Computed values

Task: estimate the r2SCAN+rVV10 result for Tl2ZnGeTe4 in I-42m.
Answer: average volume per atom 30.4 Å³/atom

Q: What does r2SCAN+U give for In2V2O7 in Fd-3m?
A: The average volume per atom is 10.8 Å³/atom.

Q: What does r2SCAN+rVV10 give for ordered Ga0.5Al0.5N in Pna2_1?
A: The average volume per atom is 10.8 Å³/atom.

Q: What does r2SCAN give for GeAs2Te4 in R-3m?
A: The average volume per atom is 28.9 Å³/atom.

Q: What does r2SCAN+rVV10 give for Mg2ZnTe3 in Cmc2_1?
A: The average volume per atom is 31.6 Å³/atom.

Q: What does optB86b-vdW give for AcH3 in Fm-3m?
A: The average volume per atom is 12.1 Å³/atom.

Task: estimate the r2SCAN result for CaNi7O12 in Im-3.
Answer: average volume per atom 9.0 Å³/atom

Task: estimate the r2SCAN result for MgH2 in Pbca.
Answer: average volume per atom 8.9 Å³/atom
As measured, MgH2 (P42/mnm) has a volume of 10.27 Å³/atom (diffraction).

Q: What does r2SCAN+rVV10 give for Tl2Te3 in C2/c?
A: The average volume per atom is 33.5 Å³/atom.
Experiment gives Tl2Te3 (Cc) a volume of 32.91 Å³/atom (diffraction).

Task: estimate the r2SCAN+rVV10 result for cubic SrZrO3.
Answer: average volume per atom 14.2 Å³/atom
In the lab, SrZrO3 (Pnma) shows a volume of 13.79 Å³/atom (diffraction).

Q: What does HSE06+D3 give for BaPbI4 in C2/m?
A: The average volume per atom is 44.2 Å³/atom.

Q: What does HSE06 give for ZnV2O6 in C2/m?
A: The average volume per atom is 13.0 Å³/atom.
In the lab, ZnV2O6 (C2) shows a volume of 11.07 Å³/atom (diffraction).

Task: estimate the r2SCAN result for AgPb15Zr16O48 in R3.
Answer: average volume per atom 14.3 Å³/atom

Q: What does r2SCAN give for NaCu2NbS4 in Pc (NM calculation)?
A: The average volume per atom is 23.6 Å³/atom.
Experiment gives NaCu2NbS4 (Ama2) a volume of 23.76 Å³/atom (293 K, diffraction).

Q: What does r2SCAN give for AlB2-type ZrB2 (NM calculation)?
A: The average volume per atom is 10.3 Å³/atom.
In experiments on ZrB2 (P6/mmm), the volume is 10.18 Å³/atom (diffraction).

Q: What does r2SCAN give for HfZr2C2 in C2/c?
A: The average volume per atom is 15.5 Å³/atom.

Q: What does HSE06 give for Ba7SnNb4V4O24 in C2?
A: The average volume per atom is 13.1 Å³/atom.

Task: estimate the r2SCAN result for NbNiB2 in Pnma.
Answer: average volume per atom 9.6 Å³/atom

Task: estimate the r2SCAN result for Y2Ru in I4/mcm.
Answer: average volume per atom 24.4 Å³/atom

Task: estimate the r2SCAN result for VCo in Pm-3m (NM calculation).
Answer: average volume per atom 11.6 Å³/atom

Task: estimate the r2SCAN result for ordered CuIn0.5Al0.5Te2 in I-4.
Answer: average volume per atom 28.8 Å³/atom

Q: What does r2SCAN+U give for Ca3BeCo16O32 in P1?
A: The average volume per atom is 11.1 Å³/atom.

Q: What does PBE0 give for Ba4OF6 in P4_2/nmc?
A: The average volume per atom is 21.6 Å³/atom.

Q: What does r2SCANh give for Mg15PdS16 in I4/mmm (NM calculation)?
A: The average volume per atom is 17.6 Å³/atom.

Q: What does r2SCAN+rVV10 give for Zr8ON2 in C2/m?
A: The average volume per atom is 17.4 Å³/atom.

Task: estimate the HSE06+D3 result for AgIn3As2Se2 in P-4m2.
Answer: average volume per atom 27.1 Å³/atom

Task: estimate the r2SCAN+rVV10 result for BeSnAsP in Cc.
Answer: average volume per atom 20.9 Å³/atom

Task: estimate the r2SCAN result for NaCl-type YTe.
Answer: average volume per atom 29.3 Å³/atom
Experimentally, it has a volume of 28.57 Å³/atom (diffraction).

Q: What does r2SCAN give for RbTiNbO5 in Pnma?
A: The average volume per atom is 14.6 Å³/atom.

Q: What does PBEsol give for Ni6Zn3In in P2_1/m?
A: The average volume per atom is 11.9 Å³/atom.

Task: estimate the r2SCAN+rVV10 result for Sr2OF2 in P4_2/mcm.
Answer: average volume per atom 20.8 Å³/atom

Task: estimate the r2SCAN result for Cu8AuGa7O16 in P1.
Answer: average volume per atom 12.5 Å³/atom